Within r2SCAN, Dy14In2O25 (space group #1) is found to have a heat of formation of -3.5 eV per atom.
Within r2SCAN+rVV10, ClGaHgS2 (space group #82) is found to have a calculated E_gap of 1.8 eV.
RhSe4Ti2 (space group #12) was studied in r2SCAN, where its heat of formation equals -1.1 eV per atom.
Within RPBE, the (110) Bi2CuSr7 surface (space group #36) (remark: relaxed again to a volume 8% larger than its try's) is found to have a N adsorption energy (RPBE) of -1.04 eV.
Within HSE06, trititanium pentoxide (space group #12) is found to have a calculated E_gap of 0.0 eV. Experimentally, Ti3O5 (C2/m) has a band gap of 0.14 eV.
Within r2SCAN+rVV10, Ta2O5 (space group C2/m) is found to have an average surface energy of the equilibrium crystal shape of 1.03 J/m^2, a relative area of the most exposed facet family in the Wulff construction of 27 %, a flatness of the equilibrium crystal habit of 1.04, an equilibrium crystal shape (ECS) elongation of 1.41, a sphericity (Wulff construction) of 0.90 and a formation energy E_f of 5 nm NPs of -2.980 eV per atom.
Os2TaTi (space group #225) was studied in r2SCAN, where its average volume per atom equals 15 Å³ per atom.
Within r2SCANh, Y23Fe8SbO48 (space group P1) is found to have a calculated SOC-corrected band gap of 2.61 eV, a mass density of 5.28 g/cm^3 and a decomposition energy ΔEd (compound minus competing phases) of 27 meV per atom.
Ca2Fe2LaNaO9Te (space group #4) was studied in r2SCAN, where its average volume per atom equals 14 Å³ per atom.
Hf10Ge6N (space group P-31m) (no spin) was studied in r2SCAN, where its mass density equals 12.37 g/cm^3, its cohesive energy Ec equals 6.32 eV per atom and its DOS at the Fermi level equals 0.402 per eV per atom.
ordered Zn2In0.5Al0.5AsSe2 (space group #5) was studied in r2SCAN, where its average volume per atom equals 24 Å³ per atom.
Within r2SCAN, Al7B12Cd3 (space group #157) is found to have an equilibrium crystal shape (ECS) elongation of 1, a flatness of the equilibrium crystal habit of 6.34, a relative area of the most exposed facet family in the Wulff construction of 77 %, an average surface energy of the equilibrium crystal shape of 0.57 J/m^2, a formation energy E_f of 5 nm NPs of 0.079 eV per atom and a sphericity (Wulff construction) of 0.56.
Within r2SCAN, CdIn15O24 (space group P2/c) (remark: the magnetic order is undecided) is found to have a largest local moment of 0.22 μ_B, a magnetization of 0.02 T and a ferromagnetic stabilization energy relative to the lowest competing magnetic order of 0.0 meV per magnetic atom.
Within r2SCAN+rVV10, In8MoSb15Sn3TeZn4 (space group #6) is found to have a largest local moment of 2.13 μ_B, a magnetization of 0.03 T, an abs((N_↑ − N_↓)/(N_↑ + N_↓)) at EF of 98 % and a ferromagnetic stabilization energy relative to the lowest competing magnetic order of 7 meV per magnetic atom.
CaSi4Y3 (space group #59) was studied in r2SCAN, where its average volume per atom equals 22 Å³ per atom.
Cl7Nb3 (space group #64) was studied in HSE06, where its calculated minimum vertical gap between the valence and conduction bands equals 1.41 eV.
Al8F48InNa6Rb17 (space group #160) was studied in r2SCAN, where its mass density equals 3.89 g/cm^3, its decomposition energy ΔEd (compound minus competing phases) equals 29 meV per atom and its cohesive energy Ec equals 4.55 eV per atom.
Within r2SCAN+rVV10, the (001) LiORb surface (space group #129) is found to have an ionization energy (IE) calculated with a semilocal XC functional of 1.34 eV and a CBM depth below vacuum (semi-local functional) of -1.46 eV.
perovskite calcium titanium oxide (space group #62) was studied in DD-r2SCANH, where its DD-r2SCANH minimum direct gap minus fundamental gap equals 0.00 eV.
ordered Mg0.5Hg0.5In2Se4 (space group #216) (temperature: 300, doping: 20) was studied in a constant relaxation time in r2SCAN with spin-orbit coupling, where its CRTA Seebeck coefficient α at a p-type carrier density of 10²⁰ cm⁻³ and 300 K equals 291 μV/K.
NbO3Sr (space group #63) was studied in r2SCAN, where its mass density equals 5.73 g/cm^3, its decomposition energy ΔEd (compound minus competing phases) equals 26 meV per atom, its cohesive energy Ec equals 6.42 eV per atom and its DOS at the Fermi level equals 0.22 per eV per atom.
AlBiO3 (space group #14) was studied in r2SCAN+rVV10, with faces that a learned potential relaxed and DFT didn't, where its formation energy of a 5 nm nanoparticle from MLIP-relaxed slabs (no DFT relaxation) equals -2.208 eV per atom.
Hf2NTl (space group #194) was studied in r2SCAN, where its average volume per atom equals 17 Å³ per atom.
CaZnO2 (space group Pnma) was studied in HSE06, where its calculated minimum vertical gap between the valence and conduction bands equals 3.77 eV.
Within r2SCAN, Co2SbSc (space group #225) is found to have a mass density of 8.00 g/cm^3, a decomposition energy ΔEd (compound minus competing phases) of 144 meV per atom, a cohesive energy Ec of 4.42 eV per atom and a DOS at the Fermi level of 0.16 per eV per atom.
The (11-20) surface of Mg3Pt5B (space group P63/mcm) was studied in r2SCAN (remark: perhaps lowered by a distortion), where its surface formation energy equals 1.2 J/m^2.
Cs2LiCuTe2 (space group P-4m2) was studied in HSE06+D3, where its calculated E_gap equals 1.9 eV.
Within r2SCAN, KS6Ta3 (space group #189) is found to have a mass density of 5.39 g/cm^3, a decomposition energy ΔEd (compound minus competing phases) of -30 meV per atom, a cohesive energy Ec of 5.62 eV per atom and a DOS at the Fermi level of 0.42 per eV per atom.
Within r2SCAN+rVV10, 2H-tantalum ditelluride (space group #194) is found to have a total magnetic moment per atom of 0.0 μB/atom.
Within r2SCAN, CaIrZn (space group Cmcm) is found to have a shear modulus G of 39 GPa and an E of 102 GPa.
Within r2SCAN+D4, La6SiTe5 (space group P-3m1) is found to have a bulk elastic modulus of 58 GPa.
the (10-1) GeSe3Th surface (space group #11) was studied in r2SCAN+D4, where its surface formation energy equals 0.2 J/m^2.